DFT results

With HSEsol, we obtain for CsCuBr3 (I4/mcm) a mean atomic volume of 29.9 Å³/atom. In experiments on CsCuBr3 (C2221), the volume is 30.98 Å³/atom (diffraction).